rhombohedral CaZn2Si (R-3m) by HSE12s → density of states N(E) averaged over approximately EF ± 0.2 eV 0.365 states/eV per atom, average Fermi velocity 7.350 10⁵ m/s
orthorhombic In2TeMoO8 (Cmmm) by r²SCAN → unit-cell parameter a 6.680 Å, b 6.868 Å, c 6.430 Å, calculated density 6.543 g cm⁻³, mean nearest-neighbor separation 1.998 Å
Al4GaN5 (Immm), -1.2% biaxial strain in the (001) plane by revPBE0+SOC → calculated lowest direct band-gap energy E_dir 5.622 eV
Zr2Sn (I4/mmm) by r²SCAN → calculated E_gap 0.0 eV
tetragonal MoO2 by r²SCAN (remark: doubtful: the cells may be in different spin or electronic states, so their differences needn't come from the stated change) → unit-cell parameter a 4.634 Å, c 3.189 Å [expt.: a = 4.847, c = 2.814 Å (diffraction)]
tetragonal NaZnP (P4/nmm) by r2SCANh → calculated E_gap 1.8 eV
orthorhombic LaAg4Zn (Cmmm) by r²SCAN (remark: without LO-TO splitting) → maximum zone-center phonon frequency (no LO-TO splitting) 184 cm-1
trigonal Sr2Zn3 (P-3m1) by GGA-PBEsol (remark: doubtful) → Drude ħω_p (c-axis component) 3.249 eV
orthorhombic Al3NPAs (Imm2), P = 5 GPa by r2SCAN-L → atomic volume 16 Å^3/atom
orthorhombic RbO (Immm) by GGA-PBEsol → atomic volume 22 Å^3/atom
tetragonal CdAlInS4 (I-4) by TPSS → conduction-band effective mass 0.29 m_0
tetragonal TaPd2Al (P4/mmm), +2% biaxial strain parallel to (001), zero out-of-plane strain by PET-OMat-S (machine-learned potential) → lowest Γ-point phonon frequency excluding acoustic modes (imaginary reported as negative) 95.10 cm-1